DFT results

chromium boride Cr₃B₄ (space group Immm, no. 71) | optB86b-vdW | average DOS within approximately ±0.2 eV of the Fermi level: 0.670 states/eV per atom
K3Sb (space group P63/mmc) | HSE06 | calculated E_gap: 0.99 eV; vs observed: band gap = 1.1 eV (hexagonal, Na3As type, n-type)
sodium copper palladium fluoride Na₄CuPdF₈ (space group P1̄, no. 2), -1.2% biaxial strain in the (001) plane | PBEsol | volume: 12.7 Å³/atom
L12 YIn₃ | vdW-DF-cx (remark: doubtful) | average electron speed at the Fermi level: 6.547 10⁵ m/s
intermetallic HfAl₂ (space group Fd3̄m, no. 227) | r2SCAN | calculated E_gap: 0.00 eV
bismuth bromide Bi₇Br₃ (space group C2/m, no. 12) | PBE+D3(BJ) | ⟨dNN⟩ (Bi site, 6-fold coordination): 3.224 Å
PdRu3 (space group Pm-3m) | PET-OMat-S (machine-learned potential) (remark: without LO-TO splitting) | ω_max(Γ): 200 1/cm
PbHfO₂S (space group P4/mmm, no. 123) | PBEsol | volume: 17.1 Å³/atom
K₃PCl₆ (space group Fm3̄m, no. 225) | r2SCAN | ρ_calc: 2.003 g/cc | nearest-neighbor distance averaged over all atoms: 2.726 Å | length of lattice vector a: 10.62 Å | ⟨dNN⟩ (P site, 6-fold coordination): 2.404 Å
B2 CoFe (space group Pm-3m) | PBE | volume: 11.6 Å³/atom; vs observed: volume = 11.66 Å³/atom (diffraction)
Hf₂N₂O (space group Cc, no. 9) | revTPSS (remark: doubtful: it includes the strain energy of another functional's geometry) | heat of formation: -2.19 eV per atom
8H-silicon carbide, -4.5% uniaxial strain along [0001], other dimensions held | PBEsol | directional harmonic mean hole mass ⟨1/mh*⟩⁻¹: 0.534 m_0 | E_strained − E_unstrained: 39.26 meV per atom | uniaxial tensile stress (negative in compression): -26.69 GPa; vs observed: unstrained SiC (α, hexagonal, P63mc): hole mass = 1 m_e
intermetallic TaZn₂ (space group Fd3̄m, no. 227), -1% uniaxial strain along [111] | r2SCAN+SOC | volume: 14.4 Å³/atom
LaAlO3 (space group Imma), at 2 GPa | PBEsol (remark: doubtful) | directional harmonic mean hole mass ⟨1/mh*⟩⁻¹: 1.545 m_0
intermetallic HfScAuGa (space group F4̄3m, no. 216) | PET-OMat-S (machine-learned potential) | lowest optical-branch frequency at the BZ center (negative for an imaginary mode): 53.31 1/cm
intermetallic MgIn₃ (space group P4/mmm, no. 123), started as Cmmm | MS2 (remark: doubtful) | average electron speed at the Fermi level: 9.315 10⁵ m/s
TlCrOF3 (space group P21) | PBE+U | volume: 15.4 Å³/atom
Ge₆STe₅ (space group P1, no. 1) | PBEsol | heat of formation: -0.12 eV per atom
TiSi₂O₆ (space group C222, no. 21), at 2 GPa | PBEsol (remark: without LO-TO splitting) | ω_max(Γ): 1171 1/cm
Al₄SbN₃ (space group Cm, no. 8) | optB88-vdW | heat of formation: -0.93 eV per atom
Ti₂N₂Se (space group Cmc2₁, no. 36) | SevenNet-l3i5+D3(BJ) (machine-learned potential) | lowest optical-branch frequency at the BZ center (negative for an imaginary mode): 39.16 1/cm
ordered Hf₀.₈Zr₀.₂N (space group Immm, no. 71), +1.5% biaxial strain in the (001) plane | r2SCAN | length of lattice vector a: 3.247 Å | b-axis lattice constant: 4.595 Å | unit cell dimension c: 15.85 Å | ρ_calc: 12.29 g/cc | nearest-neighbor distance averaged over all atoms: 2.254 Å | minimum first-shell distance around Hf: 2.228 Å
hafnium niobium titanium oxide HfNbTi₂O₈ (space group P4̄m2, no. 115) | PBE | total magnetic moment per atom: 0.08 μ_B/atom
PbGe₃S₄ (space group Pm, no. 6), on the lattice of PbGe3Se4 | optB88-vdW | directional harmonic mean hole mass ⟨1/mh*⟩⁻¹: 1.487 m_0
intermetallic CaMg₉Co₂ (space group P6/mmm, no. 191) | rSCAN | average DOS within approximately ±0.4 eV of the Fermi level: 0.670 states/eV per atom
niobium vanadium silicide NbV₂Si₆ (space group C222, no. 21) | PBE | heat of formation: -0.48 eV per atom
scandium aluminum indium nitride Sc₈AlInN₁₀ (space group R3̄m, no. 166), at 9 GPa | LDA (remark: doubtful: the gap is so narrow that the bands may be crossed or inverted) | calculated E_gap: 0.13 eV
CaZn3O4 (space group P3m1) | PBEsol+D3 (remark: doubtful: it includes the strain energy of another functional's geometry) | heat of formation: -1.76 eV per atom
Zr4CrN5 (space group I4/m) | SevenNet-l3i5 (machine-learned potential) | heat of formation: -1.37 eV per atom
Hf8O13 (space group R-3), -0.8% biaxial strain in the (10-10) plane | PBE | unit cell dimension c: 14.82 Å | ρ_calc: 9.217 g/cc | nearest-neighbor distance averaged over all atoms: 2.078 Å | minimum first-shell distance around Hf: 1.991 Å | distance from hafnium to the furthest atom in its first coordination sphere: 2.238 Å | strain perpendicular to the (101̄0) plane: 0.807 %
aluminum bismuth selenide Al₂BiSe₄ (space group P4/nnc, no. 126), on the lattice of Ga2BiSe4 | HSEsol | calculated E_gap: 2.96 eV
molybdenum gallium selenide Mo₄GaSe₈ (space group F4̄3m, no. 216) | PBE (remark: doubtful: it includes the strain energy of another functional's geometry) | heat of formation: -0.55 eV per atom